Calculated properties

Q: What does PET-OMat-S (machine-learned potential) give for tetragonal ordered Mg0.5Zn2.5Sb2 (space group P-42m, #111)?
A: The min. optical phonon freq. at Γ (imag. as negative) is -40.29 1/cm.

Task: estimate the rev-vdW-DF2 result for orthorhombic InBN2 (space group Pmmn, #59).
Answer: directionally averaged hole effective mass (harmonic mean) 0.298 m_e

In the lab, BiFeO3 (rhombohedrally distorted perovskite, R3c) at ambient pressure shows an ordered moment of 4.11 μB (single crystal, for Fe).
Q: What does r2SCAN give for rhombohedral BiFeO3 (space group R3m, #160) (pressure: 8 GPa)?
A: The DOS within ~0.2 eV of E_F is 0.400 states/eV per atom, the electron spin polarization in an energy window around E_F is -52.41 % and the largest atomic spin magnetic moment is 3.358 μ_B.

Measurements on WS2 (R3m) find a smallest direct gap of 2.06 eV (3R, 77 K, A exciton transition energy, exciton binding not added).
Task: estimate the HSE06 result for rhombohedral WS2 (space group R3m, #160).
Answer: computed minimum direct energy gap 2.421 eV

Task: estimate the LDA result for hexagonal Ta3AlC2 (space group P6_3/mmc, #194) (uniaxial [0001] strain of +3%).
Answer: DOS within ~0.4 eV of E_F 0.179 states/eV per atom, strain energy E_s 11.60 meV/atom and uniaxial tensile stress (negative in compression) 9.792 GPa

Task: estimate the r2SCAN result for hexagonal NbSSe (space group P6_3mc, #186) (in the unit cell of MoSSe).
Answer: DOS within ~0.2 eV of E_F 0.854 states/eV per atom

Task: estimate the EAM (force field) result for orthorhombic Fe3CoPdAu (space group Amm2, #38).
Answer: min. optical phonon freq. at Γ (imag. as negative) 104.5 1/cm

Task: estimate the PBE result for orthorhombic TaSbO5 (space group Cmmm, #65) (pressure: 5 GPa).
Answer: longest Ta bond length in the first coordination shell 1.920 Å and dilatation ΔV/V -3.966 %